DFT results

## Cd$_2$Ge$_2$As$_3$P (C2, no. 5), H$_{\mathrm{i}}$
HSE06 results
transition level ε(0/+) measured from the VBM: 0.82 eV
transition level ε(0/+) measured down from the CBM: 0.00 eV

## CaIn$_2$F$_8$ (C2/m, no. 12), hole trapped by its own lattice distortion
r2SCAN results
energy gain of the trapped state over the delocalized state: 1.89 eV
E$_t$ − E$_v$: 4.62 eV
structural distortion energy ΔE$_{dist}$: 2.73 eV

## LiCa$_2$InGe$_2$ (Pnma, no. 62), (101) facet, top layer Li, then LiGe, from the bulk band edges
r2SCAN results
electron affinity: 2.96 eV

## h-boron nitride, Ba$_{\mathrm{B}}$
HSE06 results
transition level ε(0/+) measured from the VBM: 1.47 eV
transition level ε(0/+) measured down from the CBM: 4.05 eV
transition level ε(-/0) measured from the VBM: 2.13 eV
transition level ε(-/0) measured down from the CBM: 3.39 eV

## cubic perovskite strontium tin oxide, (100) facet, top layer SnO$_2$, then SrO, from the bulk band edges
r2SCAN results
ionization potential: 5.47 eV
experiment: SrSnO3 (Pnma): ionisation energy = 7.923 eV (film, 11 nm, in situ UPS)

## Ag$_2$GaAlO$_4$ (P$\bar{3}$m1, no. 164), V$_{\mathrm{O}}$, Wyckoff position 2d (1/3, 2/3, 0.08)
r2SCAN with HSE06 band edges results
remark: further charges may be stable
number of unpaired electrons per defect of charge +2: 0.00
number of unpaired electrons per defect of charge +1: 1
number of unpaired electrons per defect of charge 0: 0.00

## SrCa$_3$IrO$_6$ (C2, no. 5), (010) facet, top layer 2 Sr, then 2 O, from the bulk band edges
r2SCAN results
ionization potential: 2.36 eV

## Mg$_3$MoN$_4$ (Pmn2$_1$, no. 31), Nb$_{\mathrm{Mo}}$
r2SCAN with HSE06 band edges results
remark: further charges may be stable
transition level ε(-/0) measured from the VBM: 0.92 eV
transition level ε(-/0) measured down from the CBM: 3.33 eV

## Mg2Pt (I4/mcm), dilute Ni solute
r2SCAN results
remark: it replaces Pt; with a chemical potential of -1.69 eV for the replaced atom
enthalpy of solution from the pure element: 0.12 eV

## calcium pyrotantalate (C2/m, no. 12), (010) facet, top layer Ca, then 2 O, from the bulk band edges
r2SCAN results
electron affinity: 1.09 eV

## ordered Ga$_{0.5}$Al$_{0.5}$P (R3m, no. 160), Si$_{\mathrm{Al}}$
DD-RSH-CAM results
transition level ε(0/+) measured from the VBM: 2.32 eV
transition level ε(0/+) measured down from the CBM: 0.05 eV

## Pd$_5$SbAs (P4/mmm, no. 123), (100) facet, top layer Pd$_3$As, then Pd$_2$Sb
r2SCAN results
vacuum work function: 4.79 eV